* SnIn₂ZnO₆ in R3, no. 146: GGA-PBEsol calculated widest DOS gap near the Fermi level E_F 1.171 eV, calculated gap between the highest occupied and lowest unoccupied levels 1.171 eV
* IrCaB in C2/m, no. 12, (110) surface plane, 10.9 Å thick: HISS vacuum work function 3.67 eV
* CsGeBiBr6 in P312, (11-20) surface, 3.6 Å film: HSE12s E_vac − E_CBM 3.45 eV
* Hf₂CN₄ in P-3m1, no. 164: optB88-vdW hole effective mass (harmonic mean over directions) 1.482 m_e, Hill-averaged shear modulus G_H 32.74 GPa, Hill-averaged Young's modulus 92.45 GPa, C11 233.1 GPa, C12 153.9 GPa
* RuPd3Si2Ge2 in Pm: PET-MAD-S 1.6 (machine-learned potential) Hill-averaged shear modulus G_H 59.56 GPa, Hill-averaged Young's modulus 157.0 GPa, highest phonon frequency at q = 0 for the cell used in the calculation 365.2 cm⁻¹, mixing enthalpy with respect to Pm RuPd₃Ge₄ and Pm RuPd₃Si₄ 29.12 meV/atom, ν_H 0.318, longitudinal wave velocity of the polycrystalline aggregate 5.103 km s⁻¹
* Ga₂ZnPd₂Y in P-3m1, no. 164, (11-20) surface plane, 8.5 Å thick: r²SCAN+SOC (remark: doubtful: it includes the strain energy of another functional's geometry) surface formation energy 1.34 J/m^2
* Zn₂NiO₄ in Imma, no. 74, neutral vacant zinc site (Va_Zn) (6-fold site), 28-atom supercell: r2SCAN meta-GGA mean outward displacement of first-shell atoms from the defect site 0.045 Å, largest displacement of a host atom 0.089 Å
* ordered Cd₀.₇₅Mg₀.₁₂₅Zn₀.₁₂₅S₀.₇₅Se₀.₂₅ in Fmm2, no. 42: DFT-LDA V/N 23.5 Å³/atom
* AlPdPt₂ in P4/mbm, no. 127, neutral platinum antisite on the palladium site (Pt_Pd), 32-site supercell, all Δμ = 0 relative to the elemental phases: PET-OMat-S (machine-learned potential) formation energy E_f -0.01 eV
* Cu3Au-type Pt₃Cr: r2SCAN meta-GGA V/N 14.8 Å³/atom [measured: volume 14.52 Å³/atom (diffraction)]
* YB2C in Pbam, (010) surface, 10.2 Å film: r2SCAN meta-GGA vacuum work function 3.21 eV
* BiInCa₂N in P4/mmm, no. 123, neutral vacant nitrogen site (Va_N), 30-site supercell, all Δμ = 0 relative to the elemental phases: HSE06 hybrid DFT (remark: doubtful: it includes the strain energy of another functional's geometry) formation energy E_f -0.21 eV
* MgK₂Cl₂I₂ in I4/mmm, no. 139, neutral vacant magnesium site (Va_Mg), 35-atom supercell: HSE06 hybrid DFT (remark: doubtful: differences from other cells or methods may come from unequal k-meshes, smearings or other settings) maximum atom-resolved spin moment 0.466 Bohr magnetons
* FeScSi in P4/nmm, no. 129, neutral vacant scandium site (Va_Sc), 24-atom supercell: HSEsol DOS near E_F (about ±0.4 eV) 0.402 states/eV per atom
* SmTlSe2 in R-3m, (11-20) surface, 4.2 Å film: mBEEF IP 5.18 eV
* ZnSnF6 in R-3, Pb substituting for Sn, 1 in 4: HSE06 hybrid DFT calculated widest DOS gap near the Fermi level E_F 5.168 eV, calculated gap between the highest occupied and lowest unoccupied levels 5.168 eV
* InCu₂Mg in Fm-3m, no. 225: PET-OMat-S (machine-learned potential) minimum optical phonon frequency ω_min at the Γ point (imaginary modes negative) 99.73 cm⁻¹
* Ac2S2Te in P-3m1, (10-11) surface, 11.1 Å film: HSE06 hybrid DFT E_vac − E_CBM 1.51 eV
* Ca2MgIn6, (10-10) film, about 11 Å thick (on the ordered crystal's own axes), with Tl for the outermost In: HSE06 hybrid DFT vacuum work function 3.46 eV
* Zr₈Sc in P6/mmm, no. 191, (10-10) surface plane, 7.4 Å thick: GGA-PBEsol vacuum work function 4.24 eV
* Nb₄TiTa₄ in Fmmm, no. 69: r2SCAN meta-GGA V/N 17.9 Å³/atom
* GaVO₃ in Cmcm, no. 63, (010) surface plane, 18.1 Å thick: HSE06 hybrid DFT (remark: not the ground state; doubtful: the cells may be in different spin or electronic states, so their differences needn't come from the stated change) surface formation energy 0.85 J/m^2
* AlNi₇ in Fm-3m, no. 225, zinc on the aluminum site (Zn_Al), 1 out of 4: r2SCAN meta-GGA DOS near E_F (about ±0.4 eV) 0.982 states/eV per atom, near-E_F spin polarization -61.81 %, net spin magnetization integrated over the cell 15.63 Bohr magnetons, maximum atom-resolved spin moment 0.802 Bohr magnetons
* AlMo in P4/nmm, no. 129: r2SCAN meta-GGA DOS near E_F (about ±0.4 eV) 0.481 states/eV per atom, Hill-averaged shear modulus G_H 111.2 GPa, Hill-averaged Young's modulus 276.0 GPa, C11 312.5 GPa, C12 89.72 GPa, C13 130.2 GPa
* AlCuCa in P31m, no. 157, gallium on the aluminum site (Ga_Al), 1 out of 9: WC DOS near E_F (about ±0.4 eV) 0.535 states/eV per atom
* ordered Ru₂ZnSn₀.₅Ge₀.₅ in P4/mmm, no. 123, magnesium on the tin site (Mg_Sn), 1 out of 4: r2SCAN meta-GGA lattice parameter a 4.285 Å, c-axis length 6.123 Å, mean dopant–neighbour distance over the 14 closest atoms 2.823 Å, relative change in volume per atom -0.518 %
* CuBaAs in P6₃/mmc, no. 194, neutral arsenic antisite on the copper site (As_Cu), 24-site supercell, all Δμ = 0 relative to the elemental phases: GGA-PBEsol formation energy E_f -0.07 eV
* NbBa₂Li₃N₄ in C2/c, no. 15, (001) surface plane, 4.8 Å thick: r²SCAN+SOC IP 2.47 eV
* Ti₂ZrHf₆ in P6/mmm, no. 191, (10-10) surface plane, 16.8 Å thick: HSE06 hybrid DFT DOS near E_F (about ±0.2 eV) 0.724 states/eV per atom
* Y4Hf3O12 in P-1: r2SCAN meta-GGA D_calc 7.239 g/cc, mean NN distance 2.099 Å, lattice parameter a 6.280 Å, unit-cell edge length b 6.330 Å, c-axis length 6.541 Å, Hf–neighbour distance averaged over the 6 closest atoms 2.095 Å
* Ni₂Y₂Te in P-6m2, no. 187, neutral nickel self-interstitial (Niᵢ), 35-site supercell, all Δμ = 0 relative to the elemental phases: GAM (remark: doubtful: it includes the strain energy of another functional's geometry) formation energy E_f 0.24 eV
* ordered In₀.₂₅Ga₀.₇₅Te₀.₂₅Se₀.₇₅ in Cm, no. 8: MACE-MPA-0+D3(BJ) (machine-learned potential) Hill-averaged shear modulus G_H 18.63 GPa, Hill-averaged Young's modulus 46.80 GPa, ν_H 0.256